Calculated properties

BaFe2P2I2 (C2/m), on the lattice of BaFe2P2Br2 by DFT-PBEsol => magnetic moment 0.35 μB per atom
Nb3Cr2N5 (C2/m) by RPBE => magnetic moment 0.54 μB per atom
MnS (P63/mmc), at 10 GPa by DFT-PBEsol => magnetic moment 0.00 μB per atom
Cr9Ag2CuO16 (P-4m2) by DFT-r2SCAN => magnetic moment 0.89 μB per atom
CdCu2O3 (P3m1) by DFT-r2SCAN => magnetic moment 0.33 μB per atom
SnMoCl4 (P2/m) by DFT (LDA) => magnetic moment 0.25 μB per atom
Mn3Co3GaGe (P4mm), -1% uniaxial strain along [001] by DFT-PBEsol => magnetic moment 1.17 μB per atom
full-Heusler MnNi2Sn by DFT (LDA) => magnetic moment 1.00 μB per atom [experiment: saturation moment per atom = 1.05 μB (L2_1 Heusler)]
L12 Pt3Fe (Pm-3m) by SCAN (remark: not the ground state) => magnetic moment 1.17 μB per atom [experiment: Pt3Fe (disordered fcc, Fm-3m): saturation moment per atom = 1 μB (disordered by cold working, low temperature)]
VPtSi (F-43m), at 16 GPa by DFT (LDA) => magnetic moment 0.30 μB per atom
full-Heusler MnFe2Si, -2% uniaxial strain along [111] by DFT (LDA) => magnetic moment 0.75 μB per atom [experiment: unstrained MnFe2Si (Fm-3m): saturation moment per atom = 0.55 μB (polycrystal, 3 K, vibrating sample magnetometry)]
FeMoPSb (Pm) by revPBE => magnetic moment 0.27 μB per atom